InGeS3, neutral Ge-on-S antisite (site 3 of 3) in a sheet, 30-atom cell, from the pure elements
functional: HSE06
remark: doubtful: it includes the strain energy of another functional's geometry
E_form: 2.3 eV

hP16-tungsten triboride, neutral W self-interstitial (Wᵢ), 48-site supercell, μ_B at the B-rich limit
functional: MACE-MPA-0 (machine-learned potential)
E_form: -0.1 eV

CoI₂O₆ [P2₁]
functional: HSE06
remark: doubtful
ΔHf: -0.6 eV atom⁻¹
measured: CoI2O6 (phase not stated): formation enthalpy = -520.2 kJ/mol (298.15 K)

YAlCO [R-3m], (11-20) surface, 6.9 Å film
functional: LDA
calculated bandgap: 1.3 eV

Ta6Nb5 [C2/m], (100) surface, 5.9 Å film
functional: r2SCAN
γ_surf: 2.8 J m-2

SrCaTe₄ (100) [P4/nbm], film 3.4 angstroms in thickness
functional: HSE06
conduction band minimum below the vacuum level: 3.6 eV

SnPt3S8, neutral Pt-on-S antisite (site 1 of 4) in a sheet, 36-atom cell
functional: HSE03+SOC
calculated widest band gap in the vicinity of the Fermi level: 2.048 eV
calculated energy gap between occupied and unoccupied states: 2.048 eV

Ni₆SnGeSe₈ [Imm2]
functional: PET-OMat-S (machine-learned potential)
bulk modulus B: 68 GPa

HfZrSn [P4/nmm], Pb on the Sn site (Pb(Sn)), 1 of 8 replaced
functional: r2SCAN-L
remark: doubtful: it includes the strain energy of another functional's geometry
substitutional energy: 0.8 eV

WPtAl [I4̄m2], neutral W vacancy defect (Vac(W)) (next to 6 Al, 4 Pt and 2 W), 24-atom supercell, referenced to the pure elements
functional: PBEsol
E_form: 1.2 eV

TiNi₂Si₂ [I4/mmm], Al on the Si site (Al(Si)), 25% Al substitution
functional: r2SCAN
D(E) averaged from about 0.4 eV below to about 0.4 eV above EF: 0.704 states/eV per atom

CsGdS₂ [R3̄m], Rb on the Cs site (Rb(Cs)), 1 of 7 replaced
functional: r2SCAN
remark: doubtful: it includes the strain energy of another functional's geometry
substitutional energy: 0.0 eV

CaPb₃Cu₄As₄F₄ [I4mm]
functional: PET-MAD-S 1.6 (machine-learned potential)
ΔHf: -1.2 eV atom⁻¹

lenaite (silver iron disulfide), neutral S vacancy defect (Vac(S)), simulation box of 40 atoms
functional: r2SCAN
calculated widest band gap in the vicinity of the Fermi level: 0.844 eV
calculated energy gap between occupied and unoccupied states: 0.844 eV
measured: AgFeS2 (I-42d): band gap = 0.88 eV (nanostructure, optical measurements on nanowire ensembles)

In₅GaAs₂Sb₄ [P1], Ge on the As site (Ge(As)), 1 of 6 replaced
functional: r2SCAN
length of lattice vector a: 6.335 Å
b-axis length: 7.771 Å
c: 8.914 Å
mean dopant-site bond length (CN = 4): 2.589 Å
volume change per atom: -0.225 %

KTlAu₂Te₂ [P3̄m1], neutral Au vacancy defect (Vac(Au)), 24-atom supercell, referenced to the pure elements
functional: HSE06
remark: doubtful: it includes the strain energy of another functional's geometry
E_form: 0.4 eV